When a (111) slab of Fe3Ge (Pm-3m) (4.1 Å thick film) is calculated with DFT-PBEsol (remark: doubtful), the spin polarisation near the Fermi level is -61.23 %. We ran PET-OMAD-S+D3(BJ) (machine-learned potential) on In6As3SbP2 (P31m) and found that its volume is 27.3 Å³ per atom. When ordered InSe0.5S0.5 (P-3m1) is calculated with DFT-HSE06, the calculated smallest direct gap is 1.402 eV. When a (11-20) slab of AuLaGe (P63mc) (6.7 Å thick film) is calculated with DFT-PBEsol, the density of states within about 0.2 eV of the Fermi level is 0.561 states/eV per atom. We ran rev-vdW-DF2 on a neutral Te-on-Nb antisite in NbWSe2Te2 (P3m1) (24-atom cell) and found that its mean outward shift of the defect site's first shell of neighbours is 0.236 Å and its largest shift of a host atom is 0.494 Å. When a (0001) slab of hcp Cu (P63/mmc) (12.6 Å thick film) is calculated with DFT-PBE, the work function is 4.75 eV. In experiments on Cu (Fm-3m), the work function is 4.7 eV (photoelectric). We ran DFT-PBEsol on Nb4Na2O11 (C2/m) and found that its calculated widest gap near the Fermi level is 2.696 eV and its calculated gap between filled and empty levels is 2.696 eV. In the lab, Nb4Na2O11 (C2/c) shows a band gap of 3.6 eV (powder). We ran DFT (LDA) on a (100) slab of AlNi2Hf2 (P4/mbm) (7.0 Å thick film) and found that its density of states within about 0.2 eV of the Fermi level is 0.812 states/eV per atom. We ran HSE03 on Zn2STe (P3m1) and found that its calculated band gap is 1.09 eV. As measured, ZnS0.5Te0.5 (alloy) has a band gap of 2.36 eV. We ran DFT-PBEsol on HfGeSi4N8 (Pm) and found that its mean electron mass is 0.60 electron masses. We ran DFT-PBE on a (010) slab of NiMnP (Pnma) (3.4 Å thick film) (remark: doubtful: it includes the strain energy of another functional's geometry) and found that its surface energy is 1.85 J/m². We ran DFT-PBEsol on a neutral Te vacancy (VTe) in moncheite (PtTe2) (platinum-rich, 27 atoms/cell) and found that its defect formation energy is 1.43 eV. We ran PET-OMat-S+D3(BJ) (machine-learned potential) on CsSrCl3 (P1) and found that its volume is 36.2 Å³ per atom. We ran RPBE on a (110) slab of TiCo (Pm-3m) (12.5 Å thick film) (remark: doubtful) and found that its spin polarisation near the Fermi level is 28.11 % and its largest spin moment on one atom is 0.769 μB. When FePtNi6 (P4/mmm) is calculated with DFT-PBE, the lattice constant a is 3.607 Å and the lattice constant c is 7.178 Å. We ran AM05 on Zn on the In site (ZnIn) (site 3 of 4) in ordered In0.8Ga0.2As0.4Sb0.6 (Cm) (sublattice concentration 1/12) and found that its calculated gap between filled and empty levels is 0.000 eV. When neutral O in an interstitial position (O(i)) in α-Cs3Sb2Cl9 (P321) (pure-element reservoirs, 28-atom supercell) is calculated with DFT-PBE (remark: doubtful), the defect formation energy is 0.52 eV. When ordered AlSb0.25As0.75 (P-43m) is calculated with DFT-r2SCAN, the mean electron mass is 0.20 electron masses. We ran DFT-r2SCAN on a neutral Ru-on-Ta antisite defect (RuTa) in ordered TiTa0.5Nb0.5Ru2 (R-3m) (pure-element reservoirs, 32-atom supercell) and found that its defect formation energy is 1.05 eV. When GaB4N5 (R3m) is calculated with DFT (LDA), the calculated widest gap near the Fermi level is 2.267 eV and the calculated gap between filled and empty levels is 2.267 eV. When a neutral Zn-on-Ge antisite defect (ZnGe) in ilmenite-type ZnGeO3 (40-atom host supercell) is calculated with PBE+U, the net spin moment of the cell is 2 μB and the largest spin moment on one atom is 0.185 μB. We ran DFT-PBE on In3Al2P4Sb (Cm) and found that its calculated smallest direct gap is 0.422 eV. When Sc on the Ti site (ScTi) in ordered Hf0.5Ti0.5GeSi (F222) (16.7% Sc-doped) is calculated with DFT-PBE, the density of states within about 0.4 eV of the Fermi level is 0.362 states/eV per atom. We ran DFT-PBEsol on ordered InAl0.5Ga0.5S3 (R3) and found that its lattice constant a is 6.331 Å and its lattice constant c is 16.92 Å. When As on a lattice site (AsSb) in gray antimony (Sb) (sublattice concentration 1/32) is calculated with PET-OMAD-S (machine-learned potential), the substitution energy is 0.08 eV. We ran r²SCAN+rVV10 on a freestanding sheet of ordered WSe1.5Te0.5 (P21/m) (2L) and found that its ionization potential is 4.64 eV. When In4AlGaN6 (Cm) is calculated with DFT-PBE, the hole mass (harmonic mean over directions) is 0.149 m_e, the shear modulus (Hill average) is 66.11 GPa, the Young's modulus (Hill average) is 171.1 GPa, the highest zone-centre vibration of the computed cell is 665.9 cm⁻¹ and the energy of mixing from In2GaN3 and In2AlN3 in the Cmc21 structure is 1.297 meV/atom. When TaYO4 (P21/c) is calculated with SevenNet-0+D3(BJ) (machine-learned potential), the energy of formation is -3.28 eV per atom. Experimentally, TaYO4 (M' monoclinic, P2/c) has a formation enthalpy of -2067 kJ/mol (powder, 298 K, oxide melt solution calorimetry with literature oxide enthalpies). We ran HSE06@PBE on HfSiC2 (P3m1) and found that its calculated band gap is 1.60 eV. We ran PBEsol+D3(BJ) on a neutral Si vacancy (VSi) (4-fold site) in γ-Si3N4 (Fd-3m) (silicon-rich, 28 atoms/cell) (remark: doubtful: it includes the strain energy of another functional's geometry) and found that its defect formation energy is 10.56 eV. We ran DFT-PBE on Sn2GeC (P-4m2) and found that its density of states within about 0.4 eV of the Fermi level is 0.212 states/eV per atom and its energy of mixing from SnGe and SnC in the F-43m structure is 244.4 meV/atom. We ran DFT-PBE on the (100) surface of KZn2Ga2 (P4/nmm) (6.7 Å film) and found that its calculated band gap is 0.00 eV.